Simulation summary

Formula	Space group	Functional	Calculated energy gap [eV]	experiment
P2Te4O13	P2_1/c	HSE06 hybrid DFT	4.51	-
AgCd15Be8O24	P1	HSE06 hybrid DFT	1.75	-
brownmillerite barium indate	-	HSE06 hybrid DFT	2.19	optical gap = 2.94 eV (at an unstated temperature, by diffuse reflectance spectroscopy, on a polycrystal)
KCuZrTe3	Cmcm	HSE06 hybrid DFT	0.18	-